Formula & Space group & Case & Method & Result & observed \\
\hline
CdPb3S2Se2 & R3m & -4.5% uniaxial deformation along [11-20] & SCAN+rVV10 & computed smallest direct gap 1.033 eV & - \\
rubidium lithium antimonide RbLi2Sb & R-3m & - & r2SCAN+D3(BJ) & computed smallest direct gap 0.929 eV & - \\
Al4NP2Sb & P-4m2 & - & r2SCAN+SOC & computed smallest direct gap 0.538 eV & - \\
BaCO3 & R3m & -1% biaxial strain in the (0001) plane & HSE06 hybrid DFT & computed smallest direct gap 6.404 eV; E_strain 1.118 meV atom⁻¹; direction-averaged in-plane stress σip (positive for tension) -1.065 GPa & - \\
scandium niobium oxide ScNbO4 & Pnc2 & - & GGA-PBEsol & computed smallest direct gap 3.333 eV & ScNbO4 (monoclinic wolframite-type, P2/c): band gap 4.8 eV (powder, UV-vis diffuse reflectance) \\
lithium potassium bismuth bromide LiK2BiBr6 & R3 & - & HISS & computed smallest direct gap 4.583 eV; hole effective mass (harmonic mean over directions) 1.647 mₑ; shear modulus (VRH average) 4.04 GPa; VRH Young's modulus 11.09 GPa; elastic stiffness c11 27.76 GPa; elastic stiffness c12 16.50 GPa & - \\
chromium germanide CrGe2 & P6222 & in the CrSi2 lattice & HSE06 hybrid DFT & computed smallest direct gap 1.467 eV & - \\
sodium lithium strontium oxide Na3LiSr2O4 & Cm & biaxially strained by -2% in the (100) plane & RS-DDH & computed smallest direct gap 5.708 eV & - \\
Cd7S2Se2Te3 & R3m & - & r2SCAN meta-GGA & computed smallest direct gap 0.428 eV & - \\
zinc mercury sulfide ZnHgS2 & Pmn21 & biaxially strained by +0.75% in the (001) plane & M06-2X & computed smallest direct gap 3.926 eV & - \\
NaAlGe & F-43m & - & HSE06 hybrid DFT & computed smallest direct gap 0.869 eV & - \\
lead titanium oxide PbTi2O5 & Pmmn & external pressure of 3 GPa & HSE06 hybrid DFT & computed smallest direct gap 3.568 eV & - \\